Simulation summary

| Formula | Symmetry | System | experiment | Functional | Remark | Result |
|---|---|---|---|---|---|---|
| AgCuCdSiSe4 | I-4 | - | - | PBEsol | - | elastic tensor component C33 75.87 GPa; elastic tensor component C44 27.08 GPa; Voigt-Reuss-Hill Poisson ratio ν_VRH 0.359; aggregate compressional wave velocity V_P 4.031 km s⁻¹; shear sound speed (polycrystalline) 1.892 km s⁻¹; θ_D^el 221.8 K |
| WC-type MoP | - | - | Debye temperature = 573 K (hexagonal WC-type, single crystal, calorimetric, specific heat) | r²SCAN | - | elastic tensor component C33 514.0 GPa; elastic tensor component C44 174.2 GPa; Voigt-Reuss-Hill Poisson ratio ν_VRH 0.239; aggregate compressional wave velocity V_P 7.616 km s⁻¹; shear sound speed (polycrystalline) 4.462 km s⁻¹; θ_D^el 605.0 K |
| tetragonal sodium zinc gallium oxide NaZn2GaO4 | I-42m | - | - | PBEsol | - | elastic tensor component C33 109.6 GPa; elastic tensor component C44 62.60 GPa; highest Γ-point phonon frequency of the simulation cell 629.7 cm^-1; Voigt-Reuss-Hill Poisson ratio ν_VRH 0.362; aggregate compressional wave velocity V_P 5.749 km s⁻¹; shear sound speed (polycrystalline) 2.673 km s⁻¹ |
| tetragonal Cs2Na2SeIBr | I4mm | - | - | PBEsol | - | elastic tensor component C33 5.51 GPa; elastic tensor component C44 2.12 GPa; Voigt-Reuss-Hill Poisson ratio ν_VRH 0.282; aggregate compressional wave velocity V_P 2.025 km s⁻¹; shear sound speed (polycrystalline) 1.116 km s⁻¹; θ_D^el 104.6 K |
| hexagonal BaAgSn intermetallic | P63/mmc | - | - | PBEsol | - | elastic tensor component C33 39.93 GPa; elastic tensor component C44 16.06 GPa; unscreened plasma energy averaged over polarisation directions 3.753 eV; in-plane Drude plasma frequency 4.311 eV; c-axis Drude plasma frequency 2.255 eV; directionally averaged resistivity–mean free path product 14.88 10⁻¹⁶ Ω m² |
| tetragonal Au2PdZn intermetallic | P4/mmm | - | - | HSE06 | - | elastic tensor component C33 151.2 GPa; elastic tensor component C44 69.55 GPa; Voigt-Reuss-Hill Poisson ratio ν_VRH 0.415; aggregate compressional wave velocity V_P 3.463 km s⁻¹; shear sound speed (polycrystalline) 1.318 km s⁻¹; θ_D^el 176.9 K |
| tetragonal Hf3TiC2N2 | P4mm | - | - | PBEsol | - | elastic tensor component C33 585.5 GPa; elastic tensor component C44 178.5 GPa; Voigt-Reuss-Hill Poisson ratio ν_VRH 0.198; aggregate compressional wave velocity V_P 6.745 km s⁻¹; shear sound speed (polycrystalline) 4.137 km s⁻¹; θ_D^el 604.5 K |
| CaPdRuGe2 | I-4m2 | - | - | HSE06 | - | elastic tensor component C33 172.5 GPa; elastic tensor component C44 57.35 GPa; Voigt-Reuss-Hill Poisson ratio ν_VRH 0.257; aggregate compressional wave velocity V_P 5.231 km s⁻¹; shear sound speed (polycrystalline) 2.990 km s⁻¹; θ_D^el 376.8 K |
| tetragonal magnesium tin nitride MgSnN2 | I-42d | - | - | PBEsol | - | elastic tensor component C33 173.0 GPa; elastic tensor component C44 95.88 GPa; Voigt-Reuss-Hill Poisson ratio ν_VRH 0.301; aggregate compressional wave velocity V_P 6.390 km s⁻¹; shear sound speed (polycrystalline) 3.411 km s⁻¹; θ_D^el 471.3 K |
| hexagonal titanium iridium silicide Ti3Ir2Si3 | P-62m | - | - | PBEsol | - | elastic tensor component C33 306.6 GPa; elastic tensor component C44 92.12 GPa; Voigt-Reuss-Hill Poisson ratio ν_VRH 0.290; aggregate compressional wave velocity V_P 5.881 km s⁻¹; shear sound speed (polycrystalline) 3.197 km s⁻¹; θ_D^el 430.8 K |
| hexagonal scandium titanium boride ScTiB4 | P6/mmm | superlattice, 1/1 stacking | - | PBEsol | - | elastic tensor component C33 424.4 GPa; elastic tensor component C44 235.5 GPa; unscreened plasma energy averaged over polarisation directions 5.284 eV; in-plane Drude plasma frequency 5.392 eV; c-axis Drude plasma frequency 5.060 eV; directionally averaged resistivity–mean free path product 11.11 10⁻¹⁶ Ω m² |
| tetragonal calcium nickel carbide CaNiC | P42/mmc | - | - | HSE12s | - | elastic tensor component C33 135.3 GPa; elastic tensor component C44 32.92 GPa; Voigt-Reuss-Hill Poisson ratio ν_VRH 0.292; aggregate compressional wave velocity V_P 6.556 km s⁻¹; shear sound speed (polycrystalline) 3.553 km s⁻¹; θ_D^el 471.5 K |
| rhombohedral zirconium titanium tantalum nitride ZrTi2TaN4 | R3m | - | - | PBEsol | - | elastic tensor component C33 477.4 GPa; elastic tensor component C44 220.6 GPa; Voigt-Reuss-Hill Poisson ratio ν_VRH 0.258; aggregate compressional wave velocity V_P 7.849 km s⁻¹; shear sound speed (polycrystalline) 4.481 km s⁻¹; θ_D^el 683.5 K |
| tetragonal zirconium titanium silicide ZrTi2Si2 | P4/mbm | - | - | PBEsol | - | elastic tensor component C33 207.5 GPa; elastic tensor component C44 105.8 GPa; Voigt-Reuss-Hill Poisson ratio ν_VRH 0.222; aggregate compressional wave velocity V_P 7.413 km s⁻¹; shear sound speed (polycrystalline) 4.432 km s⁻¹; θ_D^el 580.7 K |
| chalcopyrite LiGaTe2 | - | - | - | PBEsol | - | elastic tensor component C33 41.47 GPa; elastic tensor component C44 18.40 GPa; Voigt-Reuss-Hill Poisson ratio ν_VRH 0.316; aggregate compressional wave velocity V_P 3.132 km s⁻¹; shear sound speed (polycrystalline) 1.626 km s⁻¹; θ_D^el 175.6 K |
| BaCaZn2Pb2 | P-3m1 | - | - | HSEsol | - | elastic tensor component C33 45.35 GPa; elastic tensor component C44 32.54 GPa; Voigt-Reuss-Hill Poisson ratio ν_VRH 0.200; aggregate compressional wave velocity V_P 3.331 km s⁻¹; shear sound speed (polycrystalline) 2.040 km s⁻¹; θ_D^el 221.7 K |
| SrMgZrPt2 | I-4m2 | - | - | PBEsol | - | elastic tensor component C33 151.7 GPa; elastic tensor component C44 21.68 GPa; Voigt-Reuss-Hill Poisson ratio ν_VRH 0.369; aggregate compressional wave velocity V_P 3.783 km s⁻¹; shear sound speed (polycrystalline) 1.722 km s⁻¹; θ_D^el 205.8 K |
| tetragonal V2Ni3 intermetallic | I4/mmm | - | - | PBEsol | - | elastic tensor component C33 339.6 GPa; elastic tensor component C44 140.2 GPa; Voigt-Reuss-Hill Poisson ratio ν_VRH 0.332; aggregate compressional wave velocity V_P 6.459 km s⁻¹; shear sound speed (polycrystalline) 3.239 km s⁻¹; θ_D^el 483.4 K |
| rhombohedral LiIrAs2O6 | R3 | - | - | HSE06 | doubtful: it relaxed to a cell whose proportions differ from the given one's by over 8% | elastic tensor component C33 6.49 GPa; elastic tensor component C44 6.99 GPa; highest Γ-point phonon frequency of the simulation cell 736.0 cm^-1; Voigt-Reuss-Hill Poisson ratio ν_VRH 0.235; aggregate compressional wave velocity V_P 3.404 km s⁻¹; shear sound speed (polycrystalline) 2.003 km s⁻¹ |
| tetragonal LaRh2Si2C | I4/mmm | - | - | PBEsol | - | elastic tensor component C33 298.9 GPa; elastic tensor component C44 55.88 GPa; Voigt-Reuss-Hill Poisson ratio ν_VRH 0.331; aggregate compressional wave velocity V_P 6.038 km s⁻¹; shear sound speed (polycrystalline) 3.037 km s⁻¹; θ_D^el 402.4 K |
| tetragonal V7Re intermetallic | I4/mmm | - | - | PBEsol | - | elastic tensor component C33 335.1 GPa; elastic tensor component C44 32.28 GPa; Voigt-Reuss-Hill Poisson ratio ν_VRH 0.398; aggregate compressional wave velocity V_P 5.769 km s⁻¹; shear sound speed (polycrystalline) 2.376 km s⁻¹; θ_D^el 339.8 K |
| tetragonal lanthanum molybdenum gallium carbide LaMo2Ga2C | P4/mmm | - | - | HSE12s | - | elastic tensor component C33 232.1 GPa; elastic tensor component C44 98.51 GPa; Voigt-Reuss-Hill Poisson ratio ν_VRH 0.219; aggregate compressional wave velocity V_P 6.258 km s⁻¹; shear sound speed (polycrystalline) 3.756 km s⁻¹; θ_D^el 480.3 K |
| rhombohedral potassium magnesium cadmium antimonide KMg2Cd2Sb3 | R-3m | - | - | PBEsol | - | elastic tensor component C33 41.32 GPa; elastic tensor component C44 14.04 GPa; Voigt-Reuss-Hill Poisson ratio ν_VRH 0.251; aggregate compressional wave velocity V_P 3.380 km s⁻¹; shear sound speed (polycrystalline) 1.950 km s⁻¹; θ_D^el 207.7 K |
| tetragonal Mg6LaSc intermetallic | P4/mmm | - | - | PBEsol | - | elastic tensor component C33 56.70 GPa; elastic tensor component C44 41.66 GPa; Voigt-Reuss-Hill Poisson ratio ν_VRH 0.233; aggregate compressional wave velocity V_P 5.183 km s⁻¹; shear sound speed (polycrystalline) 3.057 km s⁻¹; θ_D^el 349.9 K |